Crystal & Symmetry & Case & Functional & Remark & Result & experimental value \\
\hline
rhombohedral AlCdSbTe & R3m, no. 160 & temperature: 300 & Boltzmann equation in the hybrid HSE06 & - & average κ$_{L}$ at room temperature (HSE06, BTE) 9.60 W/(m K); κ$_{L}$ along the lowest-κ direction at room temperature (HSE06, BTE) 7.70 W/(m K); lattice thermal conductivity anisotropy ratio κ$_{max}$/κ$_{min}$ at room temperature (BTE, HSE06) 1.37; mean frequency-normalised phonon linewidth at room temperature from HSE06 Boltzmann transport 0.77 %; ratio of coherences' conductivity κ$_{C}$ to total lattice thermal conductivity at room temperature (Boltzmann equation, HSE06) 0.43 % & - \\
ZrMo2Al4 & I4/mmm & - & G0W0 from HSE06 with spin-orbit coupling & - & signed inversion gap at the G0W0 level (negative when bands are inverted) -0.01 eV; classification margin from one-shot GW 0.01 eV & - \\
trigonal Sb$_{3}$Te$_{2}$ & P$\bar{3}$m1, no. 164 & - & r2SCAN+rVV10 & - & calculated density 6.43 g/cm³; formation energy with respect to competing phases 6 meV per atom; cohesive energy per atom 2.76 eV atom⁻¹; DOS at E$_{F}$ 0.03 per eV per atom & - \\
tetragonal CdSiSb$_{2}$ & I$\bar{4}$2d, no. 122 & - & r2SCAN+rVV10 & - & κ$_{L}$ along the highest-κ direction at room temperature (r2SCAN, BTE) 5.96 W/(m K) & - \\
ZrTe4 & P4/mcc & - & r²SCAN & - & formation energy per atom -0.66 eV atom⁻¹ & - \\
orthorhombic ZrSrO$_{3}$ & Pnma, no. 62 & - & HSE06 & - & formation energy per atom -3.42 eV atom⁻¹ & formation enthalpy = -1767.3 kJ/mol (298 K) \\
TiS & P-6m2 & - & r2SCAN+rVV10 & only rough, in a semimetal & ratio of the two largest principal plasma energies (smaller/larger) 0.91 & - \\
LiZr3In4 & P4/mmm & - & r2SCAN with the coupling to phonons & - & electronic heat capacity coefficient calculated with r2SCAN, after any correction for spin-orbit interaction 12.28 mJ/(mol K²) & - \\
tetragonal Ni$_{4}$Mn & I4/m, no. 87 & - & r2SCAN, for the best-conducting or the mean polarisation & above a zero of ε1 at 10.43 eV that is too damped to count & first plasmon energy E$_{p}$ (best-conducting or mean polarisation) 11.54 eV & - \\
BaCo2(PO4)2·H2O & C2 & - & r2SCAN+U & - & frequency of the lowest-lying optic mode at the zone centre -183 1/cm & - \\
guanajuatite (Bi$_{2}$Se$_{3}$) & - & - & a photodiode's simulation (drift-diffusion, with HSE06's gap and AMSET on r2SCAN's bands) & - & photodetector bandwidth 5.82 GHz; bandwidth-efficiency product (BEP) 5.82 GHz; J$_{sat}$ 2661.7 A/cm²; quantum efficiency under 430 nm illumination 100 % & - \\
hexagonal Ta$_{5}$Si$_{3}$N(10$\bar{1}$2) slab & P6$_{3}$/mcm, no. 193 & - & r²SCAN & - & electron work function 4.05 eV & - \\
orthorhombic RuB$_{2}$ & Pnma, no. 62 & - & r2SCAN+rVV10 & - & formation energy per atom -0.20 eV atom⁻¹ & - \\
Zr4Al2S & C2/m & - & r²SCAN & - & lowest principal value of ρ$_{e}$-ph at room temperature from r2SCAN with any correction for spin-orbit interaction 27.97 μΩ cm & - \\
scheelite-type VGdO$_{4}$ & - & - & r²SCAN & - & site magnetic moment (max.) 6.89 μ_B; saturation magnetization 0.00 T; ferromagnetic stabilization energy relative to the lowest competing magnetic order -1 meV per magnetic atom & - \\
triclinic GaFeBi$_{2}$O$_{6}$ & P1, no. 1 & temperature: 300 & HSE06 & without scattering by spins & maximum directional lattice thermal conductivity κ$_{lat}$ at room temperature (BTE with HSE06 force constants) 3.47 W/(m K); directionally averaged lattice thermal conductivity κ$_{L}$ of the isotopically pure crystal at room temperature from the HSE06 phonon BTE 2.51 W/(m K); κ$_{L}$ along a at room temperature (HSE06, BTE) 2.47 W/(m K); κ$_{lat}$ along the b axis at room temperature from the phonon Boltzmann equation in HSE06 2.29 W/(m K); phonon thermal conductivity along c at room temperature from Boltzmann transport calculations with the HSE06 hybrid functional 2.25 W/(m K) & - \\
gahnite (Al$_{2}$ZnO$_{4}$) & - & - & r²SCAN & - & κ$_{L}$ along the highest-κ direction at room temperature (r2SCAN, BTE) 29.16 W/(m K) & - \\
rhombohedral Mo$_{3}$Al$_{2}$O$_{12}$ & R$\bar{3}$c, no. 167 & - & r²SCAN & - & calculated energy gap 4.16 eV & - \\
tetragonal BiGa$_{2}$Sc$_{5}$(001) slab & I4/mcm, no. 140 & - & r²SCAN & - & electron work function 3.84 eV & - \\
rhombohedral CrPdO$_{2}$ & R$\bar{3}$m, no. 166 & - & r²SCAN & - & site magnetic moment (max.) 2.34 μ_B; saturation magnetization 0.00 T; absolute value of the spin polarization at E$_{F}$ 0.00 %; ferromagnetic stabilization energy relative to the lowest competing magnetic order -38 meV per magnetic atom & ordered moment = 2.2 μB (delafossite, single crystal, for Cr, 2 K, single-crystal neutron diffraction) \\
B20 GaPd & - & - & revTPSS & - & formation energy per atom -0.73 eV atom⁻¹ & formation enthalpy = -143.2 kJ/mol, or -0.7421 eV/atom (powder, direct synthesis calorimetry) \\
trigonal HfPrSbO$_{6}$(0001) slab & P312, no. 149 & - & r²SCAN & - & γ$_{surf}$ 1.20 J m-2 & - \\
monoclinic SnHgS$_{3}$ & P2$_{1}$/m, no. 11 & - & r²SCAN & - & electronic dielectric permittivity ε$_{el}$ (r2SCAN meta-GGA) 7.64 & - \\
double perovskite ScSr$_{2}$SbO$_{6}$ & P2$_{1}$/c, no. 14 & temperature: 100 & Boltzmann equation in r2SCAN & - & Tr(κ$_{L}$)/3 at 100 K from DFT (r2SCAN) and the Boltzmann transport equation 11.27 W/(m K); lattice thermal conductivity along the least conductive direction at 100 K (BTE, r2SCAN) 10.17 W/(m K); max-to-min anisotropy ratio of the phonon thermal conductivity at 100 K from r²SCAN BTE calculations 1.25; r2SCAN BTE mode-averaged phonon linewidth normalized by frequency at 100 K 0.60 %; off-diagonal share of the lattice thermal conductivity at 100 K from r2SCAN Boltzmann transport 1.30 % & - \\
beta-GaSe & P6$_{3}$/mmc, no. 194 & - & derived from AMSET without the carriers' screening of phonons (r2SCAN's bands fitted to HSE06's, with spin-orbit coupling), and from the phonons' Boltzmann equation (r2SCAN+rVV10) & - & peak n-type ZT at 600 K with the lattice thermal conductivity scaled from 300 K 0.283 & - \\
rhombohedral Sc$_{4}$Ba$_{3}$O$_{9}$ & R$\bar{3}$m, no. 166 & - & HSE06 & - & calculated min. direct gap 5.27 eV & - \\
hexagonal Sn$_{3}$Mn$_{2}$O$_{8}$ & P6$_{3}$mc, no. 186 & - & r2SCAN+U & - & modulus of elasticity in shear 49 GPa; Young's modulus of elasticity 130 GPa & - \\
orthorhombic NbTiBiO$_{6}$ & Pna2$_{1}$, no. 33 & - & HSE06 & - & calculated min. direct gap 3.68 eV & - \\
orthorhombic ScYSe$_{3}$ & Cmcm, no. 63 & - & HSE06, on the structure from r2SCAN+rVV10, of the electrons alone, at long wavelengths & - & HSE06-calculated refractive-index anisotropy Δn 0.062; index of refraction calculated with HSE06 2.870 & - \\
TiFeAs & Pnma & - & r²SCAN & - & total magnetic moment per atom 0.00 μB per atom & - \\
rhombohedral Cu$_{5}$Ni$_{3}$ & R$\bar{3}$m, no. 166 & - & r²SCAN & - & ratio of the two largest principal plasma energies (smaller/larger) 1; solar absorptance α$_{s}$ (flat surface) 25 %; daylight transmittance at a film thickness of 200 nm 0.00 %; −Re(ε)/Im(ε) at a wavelength of 555 nm 0.87; R(555 nm) 68 %; reflectance difference between polarizations at 555 nm 1 points & - \\
tetragonal Pt$_{11}$Zr$_{9}$ & I4/m, no. 87 & - & r²SCAN & - & calculated density 13.30 g/cm³; formation energy with respect to competing phases 97 meV per atom; cohesive energy per atom 6.77 eV atom⁻¹; DOS at E$_{F}$ 0.57 per eV per atom & - \\